Simulation summary

r2SCAN+D3(BJ) run on hexagonal In2SeS (P-6m2, no. 187), (0001) plane strained biaxially by +2% finished: volume per atom = 28.7 A^3/atom
GFN1-xTB (tight binding) run on orthorhombic HfZrTi2S8 (Cmm2, no. 35), (001) plane strained biaxially by +1% finished: volume per atom = 20.6 A^3/atom
rev-vdW-DF2 run on trigonal GeBi2Sb2S7 (P3m1, no. 156) finished: volume per atom = 24.3 A^3/atom
PET-MAD-S 1.6 (machine-learned potential) run on trigonal SrMg2Bi2 (P-3m1, no. 164) finished: volume per atom = 32.4 A^3/atom
rev-vdW-DF2 run on PdTe2 (P-3m1) finished: volume per atom = 24.7 A^3/atom [experimental value: volume 23.90 Å³/atom (113 K, diffraction)]
LDA run on LiPSe2 (Cm) finished: volume per atom = 18.6 A^3/atom
PBEsol run on orthorhombic Ru7Pt3 (Amm2, no. 38), +1.2% uniaxial deformation along [001] finished: volume per atom = 13.9 A^3/atom
PBEsol run on w-BN (P6_3mc, no. 186), (0001) plane strained biaxially by -2.25% finished: volume per atom = 5.6 A^3/atom [experimental value: unstrained BN (F-43m): volume 5.91 Å³/atom (diffraction)]
rVV10 run on orthorhombic ScB3N4 (Amm2, no. 38) finished: volume per atom = 10.1 A^3/atom
r2SCAN run on Li6CSe (P-6m2) finished: volume per atom = 13.1 A^3/atom
SevenNet-l3i5 (machine-learned potential) run on antiperovskite Mn3GaC (Pm-3m) finished: volume per atom = 11.2 A^3/atom [experimental value: volume 11.83 Å³/atom (diffraction)]
r2SCAN+D3(BJ) run on trigonal Ga2AlP3 (P3m1, no. 156) finished: volume per atom = 20.1 A^3/atom